Within r²SCAN, YPt3B in P4mm is found to have a bulk modulus of 195 GPa. Experimentally, it has a bulk modulus of 185 GPa (synchrotron powder XRD in a diamond anvil cell with He).
Within r2SCAN+U, W4MgO12 in P1 is found to have a bulk modulus of 108 GPa.
Within r²SCAN, Nd2O2Se in P-3m1 is found to have a bulk modulus of 108 GPa.
BiMn2InO6 in R3 was studied in r2SCAN+U, where its bulk modulus equals 144 GPa.
Within r²SCAN, ZrAs2 in P4/nmm is found to have a bulk modulus of 118 GPa.
MoNb6Ti2 in P-1 was studied in r²SCAN, where its bulk modulus equals 165 GPa.
Sn2Zn4Sr3 in C2/m was studied in r²SCAN, where its bulk modulus equals 40 GPa.
AuCuSrSi2 in I-4m2 was studied in r²SCAN, where its bulk modulus equals 95 GPa.
GaPd3 in P4/mbm was studied in r²SCAN, where its bulk modulus equals 168 GPa.
Within r²SCAN, In4K in I4/mmm is found to have a bulk modulus of 32 GPa.
Within r²SCAN, ZnIr2Hf3 in Cmmm is found to have a bulk modulus of 182 GPa.
Sr3Rh4Zn4 in I-43m was studied in r²SCAN, where its bulk modulus equals 82 GPa.